| Formula | Symmetry | System | Method | Atomic volume [Å³/atom] | experimental value |
|---|---|---|---|---|---|
| MnCoNi$_6$ intermetallic | #123 | +1.6% biaxial strain in the (001) plane | PET-OMat-S (machine-learned potential) | 11.2 | - |
| lead hafnium titanium oxide Pb$_3$HfTi$_2$O$_9$ | #65 | - | PBEsol | 12.7 | - |
| hafnium nickel phosphide Hf$_2$Ni$_{12}$P$_7$ | #174 | - | PBE | 11.9 | - |
| RbAgF3 | Pm-3m | +0.5% uniaxial strain along [111] | LDA | 15.4 | unstrained RbAgF3 (I4/mcm): volume 16.94 Å³/atom (diffraction) |
| nitratine (NaNO3) | R-3c | - | PBE | 13.2 | volume 12.69 Å³/atom (diffraction) |
| TaNbO4 | P21/c | - | r2SCAN | 11.8 | - |
| rubidium bismuth oxide RbBiO$_2$ | #15 | - | PET-MAD-S 1.6 (machine-learned potential) | 21.3 | - |
| M'-YTaO4 | P2/c | - | PBEsol | 12.1 | volume 12.21 Å³/atom (diffraction) |
| Fe3Co5 | Pmm2 | +0.75% uniaxial strain along [001] | PBE | 11.4 | - |
| Sn9Si7 | Pm | - | PBEsol | 27.7 | - |
| Li$_3$As (trilithium arsenide) | #194 | - | LDA | 15.2 | volume 16.27 Å³/atom (diffraction) |
| Co4GeSi | P-6m2 | - | PBE | 11.1 | - |